DFT results

DD-RSH-CAM with spin-orbit coupling predicts that orthorhombic LaRhS3 [Pnma] has a calculated energy band gap of 1.1 eV.
As measured, LaZnPO (P4/nmm) has a band gap of 1.5 eV (approximate). HSE predicts that LaZnPO [P4/nmm] has a calculated energy band gap of 1.5 eV.
As measured, SSe3Sn4 (alloy, Pnma) has a band gap of 0.99 eV (77 K). r²SCAN+rVV10 gives monoclinic SSe3Sn4 [Pm] a calculated energy band gap of 0.8 eV.
HSE predicts that monoclinic BaBiLuO6Sr [P21] has a calculated energy band gap of 3.6 eV.
Experiment gives AgO (P21/c) a band gap of 0.7 eV (monoclinic). r²SCAN predicts that monoclinic silver(II) oxide has a calculated energy band gap of 0.1 eV.
HSE gives monoclinic Ba5Bi2O2 [C2/m] (remark: without spin-orbit coupling) a calculated energy band gap of 0.2 eV.
r²SCAN+U gives tetragonal Cu4Gd3O2P4 [I4/mmm] a calculated energy band gap of 0.0 eV.
HSE predicts that orthorhombic AlNO2Zn2 [Cmc21] has a calculated energy band gap of 3.3 eV.
HSE predicts that triclinic O7Si2V2 [P-1] has a calculated energy band gap of 3.2 eV.
r²SCAN gives rhombohedral Bi6IrO12 [R-3] a calculated energy band gap of 0.6 eV.
r²SCAN gives Zr2SeS2 [C2/m] a calculated energy band gap of 0.0 eV.
optB86b-vdW gives rhombohedral AsSnTe3 [R3m] a calculated energy band gap of 0.0 eV.
HSE gives K2Pt3SnSe6 [P-3m1] a calculated energy band gap of 2.0 eV.
DD-r²SCANH with spin-orbit coupling gives triclinic K2SnS3 (potassium trithiostannate) [P-1] a calculated energy band gap of 4.5 eV.
HSE gives tetragonal Cd5S4Se [I-4] a calculated energy band gap of 2.0 eV.
HSE gives orthorhombic O6RbTe2Y [Pnma] a calculated energy band gap of 4.3 eV.
r²SCANh gives orthorhombic HgSe3Zn2 [Fdd2] a calculated energy band gap of 1.4 eV.
HSE predicts that tetragonal GeO4Sn [I41md] has a calculated energy band gap of 3.1 eV.
r²SCAN predicts that rhombohedral Al4C6Zr3 [R-3m] has a calculated energy band gap of 0.0 eV.
r²SCAN gives monoclinic GeRhS [P21/c] a calculated energy band gap of 0.0 eV.
HSE predicts that trigonal Ba3CdTa2O9 (barium cadmium tantalate) [P-3m1] has a calculated energy band gap of 5.1 eV.
r²SCAN+U gives rutile-type cobalt(II) fluoride a calculated energy band gap of 3.8 eV.
HSE predicts that SmVO4 [I41/amd] (remark: 4f levels left out) has a calculated energy band gap of 4.5 eV.
As measured, PtO2 (P-3m1) has a band gap of 1.3 eV (film, optical). HSE06+D3 gives α-platinum dioxide [P63mc] a calculated energy band gap of 3.2 eV.